boron nitride (space group Fmm2) by HSE06@PBE -> theoretical band gap 4.6 eV; vs observed: BN (hexagonal, P63/mmc): band gap 6.4 eV (approximate)
Hf4Sn2SiGeO16 (space group Pmmm), +1% uniaxial strain along [010], other dimensions held by DFT (PBE) -> mean distance to the nearest neighbour 1.971 Å, shortest distance from Si to its first shell of neighbours 1.843 Å, longest distance from Si to its first shell of neighbours 1.967 Å
S4VW, freestanding sheet, both in-plane lattice constants changed by +1.6% by SevenNet-0 (machine-learned potential) -> energy relative to the unstrained cell 6.718 meV/atom, mean in-plane stress, positive in tension 2.235 N/m
cesium silver bismuth iodide (space group P4/mmm) by DFT (r2SCAN) -> lattice constant a 6.076 Å, lattice constant c 12.40 Å, density 4.875 g/cm³, mean distance to the nearest neighbour 3.235 Å
ordered BaZr0.5Ti0.5O3 (space group P4mm) by DFT (PBE) -> lattice constant a 4.152 Å, lattice constant c 8.244 Å, density 5.957 g/cm³, mean distance to the nearest neighbour 2.196 Å, shortest distance from Zr to its first shell of neighbours 2.076 Å, longest distance from Zr to its first shell of neighbours 2.201 Å
GeSi2 (space group I-4m2), -0.5% biaxial strain in the (001) plane by SCAN -> volume 21 Å³/atom
ordered W0.5Mo0.5Si2 (space group P4/mmm), uniaxial strain ε = +1% along [110] by DFT (PBE) -> theoretical band gap 0.0 eV
Sc3Ga2AlN6 (space group Cm), at 16 GPa by DFT (r2SCAN) -> volume 11 Å³/atom
Al2BaO6Ti (space group R32) by DFT-LDA -> energy of formation -3.1 eV/atom
3R-gallium selenide, biaxially strained by +1% in the (0001) plane by r2SCAN+D3(BJ) -> strain normal to the (0001) plane -0.694 %
AlGa2N3 (space group P3m1), uniaxial strain ε = -1.2% along [11-20] by DFT-LDA -> hole mass (harmonic mean over directions) 0.635 m_e, energy relative to the unstrained cell 1.560 meV/atom, uniaxial stress, positive in tension -3.852 GPa
Ca2N2Zn (space group I4/mmm) by PBE+D3(BJ) -> theoretical smallest direct gap 1.019 eV; vs observed: smallest direct gap 1.9 eV (crystalline Ca2N2Zn, powder)
Hf3VCN3 (space group Amm2) by DFT (PBE) -> density 11.81 g/cm³, mean distance to the nearest neighbour 2.211 Å, lattice constant a 3.169 Å, lattice constant b 8.990 Å, lattice constant c 6.319 Å, mean distance from the Hf site to its 6 nearest neighbours 2.248 Å
ordered Cd0.6Hg0.4S0.6Se0.4 (space group R3m), biaxially strained by -0.5% in the (0001) plane by Stillinger-Weber (force field) -> energy relative to the unstrained cell 0.480 meV/atom, mean in-plane stress, positive in tension -0.588 GPa
HfSnTe4 (space group P-3m1) by optB88-vdW -> volume 33 Å³/atom
HMn2NaO5 (space group Cm) by HSEsol (remark: not the ground state) -> largest spin moment on one atom 2.742 μB
HfSi5C6 (space group P3m1) by DFT (r2SCAN) -> hole mass (harmonic mean over directions) 0.746 m_e
PtAuSi2 (space group P21/m) by SCAN (remark: doubtful: it includes the strain energy of another functional's geometry) -> energy of formation -0.4 eV/atom
WO3 (space group Pm-3m), -3% uniaxial strain along [110] by MACE-MPA-0 (machine-learned potential) -> volume 14 Å³/atom; vs observed: unstrained WO3 (P21/c): volume 13.22 Å³/atom (diffraction)
CuO4Sr2 (space group I4/mmm), uniaxial strain ε = -1.5% along [001] by DFT-LDA -> mean transverse strain 0.392 %
Nb2WCrN4 (space group Amm2), +2% biaxial strain in the (001) plane by DFT (PBEsol) -> volume 10 Å³/atom
AgAl2Cu (space group R3m), biaxially strained by -2% in the (11-20) plane by PET-MAD-S 1.6 (machine-learned potential) -> energy relative to the unstrained cell 6.182 meV/atom, mean in-plane stress, positive in tension -3.213 GPa
GaAlN2 (space group P3m1), +1% biaxial strain in the (0001) plane by PBEsol+D3(BJ) (remark: doubtful: it includes the strain energy of another functional's geometry) -> energy relative to the unstrained cell -5.180 meV/atom
K2TlAlBr6 (space group Fm-3m) by BLYP -> theoretical smallest direct gap 3.137 eV